PET-MAD-S 1.6 (machine-learned potential) predicts that orthorhombic B₂Ru (Pmmn) (uniaxial strain ∥ [100]: -2.4%) has a mean atomic volume of 8.8 Å³/atom. As measured, unstrained B2Ru (Pmmn) has a volume of 8.97 Å³/atom (diffraction). r²SCAN predicts that Sn2Ge2SeTe3 (Cm) (-1.5% uniaxial strain along [001]) has a mean atomic volume of 29.1 Å³/atom.